With GGA-PBEsol, we obtain for rocksalt LaTe [Fm-3m, no. 225] a length of lattice vector a of 6.391 angstrom, a D_calc of 6.783 g/cm³, an avg. NN distance r_NN of 3.195 angstrom and a mean nearest-neighbour (NN) distance of lanthanum for a coordination number of 6 of 3.195 angstrom. As measured, it has a = 6.435 Å and a density of 6.68 g/cm³ (cubic, theoretical density).
With GGA-PBEsol, we obtain for the (11-20) surface plane of In4NP3 [R3m, no. 160] (10.2 Å film) a theoretical direct band gap of 0.598 eV.
With GGA-PBEsol, we obtain for Sc5MnAl2C2 [I4/mmm, no. 139] (remark: doubtful: the cell and its end members may not have kept one structure) an alloy formation enthalpy from the Pm-3m parent compounds Mn3AlC and Sc3AlC of 73.26 meV atom⁻¹.
With SevenNet-0+D3(BJ) (machine-learned potential), we obtain for a sheet of orthorhombic Sb2Se3 [Pnma] (2 layers) a cleavage energy E_cl of 0.50 J/m².
Calculations on ordered Sc0.5Ga0.5N [P3m1, no. 156] with GGA-PBEsol yield a formation energy from the elements of -1.12 eV/atom.
With PET-OMat-S (machine-learned potential), we obtain for the (1 1 0) surface plane of Heusler LiIrGa2 (8.5 Å film) a γ_surf of 0.87 J/m².
With RPBE, we obtain for the (0 1 0) surface plane of ordered Ta0.25Nb0.75Ru [Cmmm, no. 65] (6.0 Å film) (remark: doubtful: it includes the strain energy of another functional's geometry) a γ_surf of 2.89 J/m².
With GGA-PBE, we obtain for neutral Ge(Si) (site 12 of 13) in ordered Ge0.1875Si0.8125 [Pm, no. 6] (32-atom cell, Si-rich) a formation enthalpy of -0.04 eV.
Calculations on neutral V(Al) (site 2 of 4) in ordered AlTe0.25Se0.25S0.5 [P3m1, no. 156] (32-atom cell, from the pure elements) with PBE+D3(BJ) yield a formation enthalpy of 2.92 eV.
Calculations on ordered PdSi0.5Ge0.5 [Pmc21, no. 26] with r2SCAN meta-GGA yield a DOS within ~0.4 eV of E_F of 0.249 states/eV per atom.
Calculations on the (11-20) surface plane of ordered Mg0.5Cd0.25Zn0.25O [P3m1, no. 156] (8.4 Å film) with GGA-PBE yield an avg. NN distance r_NN of 1.977 angstrom, a film thickness (nucleus to nucleus) of 7.391 angstrom and a minimum distance between any two atoms of 1.876 angstrom.
With GGA-PBEsol, we obtain for Ge substituting for As (site 2 of 2) in Li7VAs4 [C2/c] (1 in 8) (remark: doubtful) a total magnetization of the cell of 0.412 μ_B and a largest on-site spin moment of 0.042 μ_B.
Calculations on a sheet of PbSe [Cmcm] (2 layers) with HSEsol yield an ionisation energy of 4.88 eV.
Calculations on phenacite-type Ge3N4 with HSE06@PBE yield a theoretical direct band gap of 3.282 eV.
Calculations on the (1 1 1) surface plane of Ta [Im-3m, no. 229] (12.5 Å film) with GGA-PBE yield an avg. NN distance r_NN of 2.751 angstrom, a film thickness (nucleus to nucleus) of 10.84 angstrom and a minimum distance between any two atoms of 2.609 angstrom.
With GGA-PBE, we obtain for neutral V(P) (next to 1 Al and 3 In) in ordered In0.4Ga0.4Al0.2P [Cm, no. 8] (30-atom cell) (remark: doubtful: the moment doesn't fit the electron count, so bands are partly filled on this k-mesh) a total magnetization of the cell of 0.594 μ_B and a largest on-site spin moment of 0.046 μ_B.